First-principles data

When Ti$_2$MoPtSi$_4$ in #6 (+1% biaxial strain in the (001) plane) is calculated with PET-OMAD-S (machine-learned potential), the strain energy is 2.728 meV per atom and the average in-plane stress (tensile positive) is 3.115 GPa.
We ran BLYP on ordered Hf$_{0.75}$Zr$_{0.25}$O$_2$ in #111 and found that its mean atomic volume is 12 Å3/atom.
We ran r2SCAN+rVV10 on Ca$_2$SnGeF$_8$ in #99 and found that its mean atomic volume is 14 Å3/atom.
We ran DFT-PBE on Sr2CuWO6 in I4/m and found that its a is 5.447 Å, its lattice constant c is 8.666 Å, its density is 6.700 g/cm^3 and its mean nearest-neighbour (NN) spacing is 2.087 Å. In experiments on it, a = 5.429, c = 8.415 Å (diffraction).
We ran CHGNet 0.3.0 (machine-learned potential) on Ga$_2$AlAs$_3$ in #44 (-1.6% biaxial strain in the (001) plane) and found that its mean atomic volume is 24 Å3/atom.
We ran Tersoff (force field) on ordered Ge$_{0.625}$Si$_{0.375}$ in #160 (+1.5% biaxial strain in the (0001) plane) and found that its mean atomic volume is 22 Å3/atom.
When ordered Cd$_{0.75}$Zn$_{0.25}$Te in #8 (+3% biaxial strain in the (001) plane) is calculated with PET-OMAD-S (machine-learned potential), the strain energy is 9.803 meV per atom and the average in-plane stress (tensile positive) is 1.570 GPa.
When a sheet of WMoS2Se2 (+0.75% biaxial strain in its plane) is calculated with optB86b-vdW, the E$_{vac}$ − E$_{VBM}$ is 5.7 eV.
We ran GFN1-xTB (tight binding) on Pt$_5$S$_4$ in #14 and found that its Θ$_D$ (elastic) is 244.3 K.
When a 2D form of cobalt(II) selenide is calculated with DFT-PBE, the vacuum work function is 4.2 eV.
When RuCo$_2$NiSi$_8$ in #160 (-1% uniaxial strain along [0001]) is calculated with DFT-PBE, the average transverse strain is 0.310 %.
We ran DFT-PBE on B2 LiAg (remark: doubtful) and found that its average Fermi velocity is 8.932 10⁵ m/s.
When MgCoNbO$_4$ in #91 is calculated with PBE+U, the net spin moment is 0.3 μB per atom.
We ran PBE+D3(BJ) on AuBi3 in P4/mmm (at 3 GPa) and found that its density of states within about 0.2 eV of the Fermi energy is 0.451 states/eV per atom and its average Fermi velocity is 11.14 10⁵ m/s.
We ran DFT-PBE on Cr2WTa3C6 in P3 and found that its mean atomic volume is 11 Å3/atom.
When GaAl$_2$Sb$_3$ in #44 is calculated with hybrid DFT (HSE06) (remark: doubtful: it includes the strain energy of another functional's geometry), the energy per atom referenced to the Cm atomic arrangement is -0.120 meV per atom.
We ran DFT-PBE on MoAl2 in I4/mmm and found that its density of states within about 0.2 eV of the Fermi energy is 0.935 states/eV per atom and its average Fermi velocity is 3.030 10⁵ m/s.
When Au$_3$InBi$_4$ in #164 is calculated with DFT-PBEsol, the density is 12.12 g/cm^3, the mean nearest-neighbour (NN) spacing is 2.894 Å, the a is 4.596 Å, the lattice constant c is 23.10 Å and the mean first-shell distance at the Bi site is 3.097 Å.
We ran vdW-DF2 on WReSe$_2$Te$_2$ in #156 and found that its density of states within about 0.2 eV of the Fermi energy is 0.637 states/eV per atom.
When ordered Mo$_{0.5}$W$_{0.5}$S$_2$ in #187 (-0.5% biaxial strain in the (0001) plane) is calculated with PBE+D3(BJ), the softest optical mode frequency at q = 0 (negative if unstable) is 33.12 cm^-1.
When Fe2Co3Pt3 in P-4m2 is calculated with PET-OMat-S (machine-learned potential), the mean atomic volume is 13 Å3/atom.
We ran r2SCAN+D3(BJ) on Ga2NbSbO8 in Cm and found that its average electron effective mass is 0.45 mₑ.
We ran DFT-PBEsol on HfTiN$_2$O in #8 (+3.38% shear strain between [100] and [010]) (remark: doubtful: the cells may differ in a second way, such as a distortion that only some of them made, so their differences needn't come from the stated change) and found that its theoretical minimum direct band gap is 1.762 eV.
We ran DFT-PBEsol on YLuTa$_2$O$_8$ in #5 (+2% uniaxial strain along [010]) and found that its average electron effective mass is 1.43 mₑ.